Computed values

Formula  Space group  System  Method  Remark  Result  measured
NaLuTe2  R-3m  -  AM05  without LO-TO splitting  maximum zone-center phonon frequency (no LO-TO splitting) 167 1/cm  -
MgB₂SiO₆  R3̄, no. 148  -  PET-MAD-S 1.6 (machine-learned potential)  -  volume 8 Å3/atom  -
Cu3Au-type PtCu₃  -  -  PBEsol+SOC  -  lowest q = 0 optical phonon frequency ν_opt (minus sign if imaginary) 143.7 1/cm  -
Sc2InN3  P21/m  -  r2SCAN+rVV10  doubtful: it includes the strain energy of another functional's geometry  ΔH_f -1.5 eV per atom  -
YInSe₃  Pnma, no. 62  -  DD-r2SCANH  -  calculated minimum direct energy gap 1.900 eV  -
Pd6SnPb  Fm-3m  -  PET-OMAD-S (machine-learned potential)  -  volume 16 Å3/atom  -
NbNi₂  I4/mmm, no. 139  -  LDA  -  ΔH_f -0.3 eV per atom  -
ordered Ga₀.₄Al₀.₆N  R3m, no. 160  pressurized to 4 GPa  r²SCAN  -  cell length a 3.108 angstrom; lattice parameter c 38.07 angstrom; crystal density 4.543 g/cm3; mean distance to the closest neighbouring atom 1.887 angstrom; shortest Al–neighbor distance in the first coordination shell 1.870 angstrom; longest Al bond length in the first coordination shell 1.895 angstrom  -
LiScSn₂O₆  R3, no. 146  -1.2% uniaxial strain parallel to [0001]  r2SCAN+rVV10  -  E_strain 0.997 meV atom⁻¹; tension-positive uniaxial stress -2.334 GPa  -
Ti4WCu3  P4/mmm  -  HSE06  -  calculated bandgap energy 0.0 eV  -
Ge₅Si₂C  P3m1, no. 156  -  SCAN  -  N(E) within ~0.2 eV of E_F 0.064 states/eV per atom  -
VFeF₆  R3̄, no. 148  -  HSE12  -  bulk modulus 24 GPa  -
Cu₂HgSnS₂Te₂  Fmm2, no. 42  -  LDA  -  calculated bandgap energy 0.0 eV  -
Nb₂VAu₉  P3̄m1, no. 164  -  PET-OMat-S (machine-learned potential)  -  G_H 19.77 GPa; Young's modulus (Voigt–Reuss–Hill average) 56.73 GPa; highest Γ-point phonon frequency of the simulation cell 178.0 1/cm; Poisson's ratio ν_H in the Hill approximation 0.435; polycrystalline P-wave velocity 3.332 km/s; transverse acoustic velocity v_T in polycrystalline form 1.131 km/s  -
SrCaAuSb  F4̄3m, no. 216  -  PBEsol  -  conduction-band effective mass 0.13 m₀  -
Rb₃InP₂  Ibam, no. 72  in the unit cell of K₃InP₂  PBEsol  doubtful  static k value 12  -
LaAlTa₂O₈  P2/m, no. 10  -  HSE06  -  ΔH_f -3.0 eV per atom  -
InGaAl₂P₄  Amm2, no. 38  +1% equibiaxial strain in (001), other strain components zero  PET-OMAD-S (machine-learned potential)  -  E_strain 2.248 meV atom⁻¹; average in-plane stress (tensile positive) 1.636 GPa  -
GaAl₃P₂As₂  Amm2, no. 38  pressurized to 4 GPa  PBEsol  -  volume 21 Å3/atom  -
CdIn₂S₄ (cadmium indium sulfide)  I4/m, no. 87  -  LDA+SOC  -  calculated bandgap energy 1.3 eV  CdIn2S4 (Fd-3m): band gap 2.35 eV (single crystal, room-temperature optical absorption)
Li₂MgSnS₄  P2/m, no. 10  -  PET-OMat-S (machine-learned potential)  -  bulk modulus 49 GPa  -
CoB2  Pmmn  -  PBEsol  -  volume 8 Å3/atom  -
GeS₂ (germanium disulfide)  P2₁/c, no. 14  -  HSE06+D3(BJ)  -  volume 23 Å3/atom  GeS2 (I-42d): volume 22.88 Å³/atom (diffraction)
MgIr₂ZnGa₂  P3̄m1, no. 164  -  PET-MAD-S 1.6 (machine-learned potential)  -  G_H 53.13 GPa; Young's modulus (Voigt–Reuss–Hill average) 142.0 GPa; elastic stiffness constant C11 264.8 GPa; elastic stiffness constant C12 112.9 GPa; elastic stiffness constant C13 89.37 GPa; elastic stiffness constant C33 207.0 GPa  -
MnWPt₁₀  C2/m, no. 12  -  PBEsol+DMFT  not the ground state  largest long-lived d-shell local moment in the paramagnetic state 3.928 Bohr magnetons; largest instantaneous d-shell magnetic moment 4.022 Bohr magnetons  -
CdSnO₃ (cadmium metastannate)  R3̄c, no. 167  -  r2SCAN+rVV10  -  volume 12 Å3/atom  -
BeZnSe2  I-42d  -  PET-MAD-S 1.6 (machine-learned potential)  -  energy relative to the Pmn21 phase -12.27 meV atom⁻¹  -
Mg3Ir2RhGa3  P-62m  -  r2SCAN+SOC  -  ΔH_f -0.5 eV per atom  -
PdNi₃Si₄  Amm2, no. 38  +1% isotropic strain within the (100) plane  r²SCAN  -  volume 12 Å3/atom  -
RhPt  P4/nmm  -  PBEsol  -  elastic stiffness constant C13 226.0 GPa; elastic stiffness constant C33 413.4 GPa; elastic stiffness constant C44 133.8 GPa; Poisson's ratio ν_H in the Hill approximation 0.317; polycrystalline P-wave velocity 5.122 km/s; transverse acoustic velocity v_T in polycrystalline form 2.651 km/s  -
Y₂Se₃ (yttrium(III) selenide)  C2/c, no. 15  -  r²SCAN  -  ΔH_f -2.2 eV per atom  -
CsI₂  C2/m, no. 12  +1% isotropic strain within the (100) plane  r²SCAN  -  volume 57 Å3/atom  -